DFT results

B2PSb [R3m], +3% uniaxial strain along [0001], other dimensions held by r2SCAN+D4 → calculated bandgap 0.37 eV
MgBe2N2 [P-3m1, No. 164], under uniaxial strain of -1% in the [0001] direction by GW (G₀W₀@PBE) → calculated bandgap 5.71 eV
ordered Mg2Sn0.25Ge0.75 [Pm-3m, No. 221] by PW91 → calculated bandgap 0.00 eV
Ba2CaN2 [I4/mmm, No. 139] by GGA-PBEsol → calculated bandgap 0.00 eV
TaCoCuAl [P4mm, No. 99] by r²SCAN → calculated bandgap 0.00 eV
Ti2InC [P63/mmc, No. 194] by GGA-PBE → calculated bandgap 0.00 eV; vs experimental value: band gap 0 eV (a metal, no gap)
KNa2Sb [Fm-3m, No. 225], at p = 1.5 GPa by GW (G₀W₀@PBE) → calculated bandgap 1.95 eV; vs experimental value: KNa2Sb (cubic, AlCu2Mn type, Fm-3m): band gap 1.0 eV (p-type)
tetragonal lanthanum oxychloride by HSE06@PBE → calculated bandgap 6.34 eV
CdAlGaS4 [I-4] by HSEsol → calculated bandgap 3.53 eV
AgAuSn [I4/mmm, No. 139] by WC → calculated bandgap 0.00 eV
4H-germanium, relaxed from P63/mmc by r²SCAN → calculated bandgap 0.26 eV
Si2N2O [Cmc21], at 1.5 GPa by PBE0 → calculated bandgap 7.39 eV
RbLaS2 [R-3m, No. 166], same cell size and shape as KLaS2 by GGA-PBEsol → calculated bandgap 2.44 eV; vs experimental value: RbLaS2 (R-3m): band gap 3.84 eV (doped, band edge in photoluminescence excitation)
cubic trivanadium silicide, at p = 12 GPa by r²SCAN → calculated bandgap 0.00 eV; vs experimental value: V3Si (Pm-3n) at ambient pressure: band gap 0 eV (a metal, no gap)
antifluorite lithium sulphide, +1.2% biaxial strain parallel to (111) by GW (G₀W₀@PBE) → calculated bandgap 4.97 eV
ScAlN2 [P3m1] by GGA-PBE → calculated bandgap 3.33 eV
D022 NbGa3 by revPBE → calculated bandgap 0.00 eV
B2 MgTl [Pm-3m, No. 221] by DFT-LDA → calculated bandgap 0.00 eV; vs experimental value: band gap 0 eV (a metal, no gap)
half-Heusler TiCoSb [F-43m] by GW (G₀W₀@PBE) → calculated bandgap 1.33 eV
CuIr [P4/mmm, No. 123] by vdW-DF-cx → calculated bandgap 0.00 eV
rocksalt calcium selenide, -2% biaxial strain parallel to (001) by PBE0 → calculated bandgap 3.53 eV; vs experimental value: unstrained CaSe (Fm-3m): band gap 3.85 eV
cristobalite-type boron arsenate by mBJ → calculated bandgap 6.75 eV
rhombohedral LaAlO3 [R-3c] by HSE06@PBE → calculated bandgap 5.94 eV; vs experimental value: band gap 5.6 eV (perovskite)
zincblende zinc sulphide by GW (G₀W₀@PBE) → calculated bandgap 3.36 eV; vs experimental value: band gap 3.68 eV (zinc blende, direct, bulk)